Simulation summary

[DFT-PBEsol] tetragonal K2Zn6O7 (space group P42/mnm), -2.4% biaxial strain in the (001) plane: energy relative to the unstrained cell = 7.112 meV/atom, mean in-plane stress, positive in tension = -3.462 GPa
[DFT-PBE] ceria (CeO2) (space group Fm-3m), -1% uniaxial strain along [110] (remark: without LO-TO splitting): highest zone-center phonon frequency = 422 cm-1; vs expt.: unstrained CeO2 (fluorite, Fm-3m): highest zone-centre phonon 465 cm⁻¹
[DFT-PBEsol] tetragonal MgAlCH (space group P4/mmm), -0.75% uniaxial strain along [110]: lattice constant a = 3.017 Å, lattice constant c = 4.327 Å, density = 2.712 g/cm³, mean distance to the nearest neighbour = 2.121 Å, shortest distance from Al to its first shell of neighbours = 2.121 Å, longest distance from Al to its first shell of neighbours = 2.163 Å
[DFT-PBEsol] chalcopyrite NaPN2, -0.8% biaxial strain in the (001) plane: volume = 10.7 Å³/atom; vs expt.: unstrained NaPN2 (I-42d): volume 10.78 Å³/atom (diffraction)